DFT results

Within r²SCAN+rVV10, CdInSbTe (space group I212121) is found to have a volume per atom of 34.8 Å³/atom.

magnesium tantalate (space group Pnma) was studied in DFT-HSE06, where its calculated bandgap equals 5.07 eV. Experiment gives MgTa2O6 (P42/mnm) a band gap of 4.28 eV (absorption edge in optical transmission).

Within Boltzmann equation in PET-MAD, on a structure that the potential relaxed and DFT didn't, Ca4CdSe5 (space group R3m) (temperature: 300) is found to have a fractional contribution of the wave-like channel to κ_ph at T = 300 K from the BTE using a machine-learning potential (MLP) of 3.60 %, a relative weight of the four-phonon channel in the scattering of phonons that carry heat, from MLIP-based Boltzmann transport at 300 K of 15.9 %, a mean free path above which phonons carry half of the heat at 300 K (Boltzmann transport, machine-learned potential) of 20.8 nm, an a-axis lattice thermal conductivity at 300 K (BTE, machine-learned potential) of 4.35 W m-1 K-1, a lattice thermal conductivity along the b axis at 300 K from the Boltzmann transport equation with a machine-learning potential of 4.35 W m-1 K-1 and a phonon thermal conductivity along the c axis at 300 K from the BTE with an ML potential of 2.14 W m-1 K-1.

KNbSe3 (space group P21/c) was studied in r²SCAN+rVV10, where its calculated minimum direct band gap equals 0.83 eV.